LDA gives Ga₃AsP₂O₁₂ (C2) an electron effective mass m* of 0.57 m_e.

r²SCAN predicts that the (111) facet of alpha-Al (slab thickness = 11.7 Å) has a density of states within about 0.2 eV of the Fermi energy of 0.465 states/eV per atom.

r²SCAN+rVV10 predicts that Nb₃Te₄ (P6₃/m) has a density of states within about 0.4 eV of the Fermi energy of 0.365 states/eV per atom.

PET-OMat-S (machine-learned potential) predicts that the (001) facet of MnMg₂B₆ (C2/m) (slab thickness = 12.4 Å) has a surface energy σ of 1.80 J m-2.

Experimentally, CuGaSe2 (I-42d) has a volume of 21.76 Å³/atom (293 K, diffraction). PBE gives chalcopyrite CuGaSe2 (I-42d) a V/N of 22.7 Å3/atom.

LDA gives the (100) facet of CrGeTe₂ (Pnnm) (slab thickness = 10.2 Å) a total magnetic moment per atom of 1.00 Bohr magnetons per atom.

PBE predicts that ordered RuGe₀.₅Si₀.₅ (P4/mmm) has a density of states within about 0.4 eV of the Fermi energy of 0.212 states/eV per atom.

In the lab, Te (P3121) shows a work function of 4.7 eV (polycrystal, preferred literature value). LDA predicts that the (100) facet of Te (Cmmm) (slab thickness = 11.3 Å) has a work function of 4.87 eV.

PET-OMAD-S (machine-learned potential) predicts that the (112̄0) facet of WC-type NbN (slab thickness = 5.9 Å) has a surface energy σ of 2.78 J m-2.

PBE gives Al substituting for Zn in Cd2ZnS3 (P3m1) (1 in 4) a lattice parameter a of 4.085 angstrom, a lattice parameter c of 10.09 angstrom, a ⟨d⟩ from the doped site to its 4 NNs of 2.353 angstrom and a lattice volume change on a per-atom basis of 1.685 %.

revPBE+D3 gives the (100) facet of In₂GaPAs₂ (I4̄m2) (slab thickness = 6.3 Å) (remark: doubtful: it includes the strain energy of another functional's geometry) a surface energy σ of 0.77 J m-2.

LDA (VWN) gives AlGa3P4 (P-43m) (remark: doubtful: it includes the strain energy of another functional's geometry) a GaP–AlP mixing energy (F4̄3m endmembers as reference) of 3.301 meV/atom.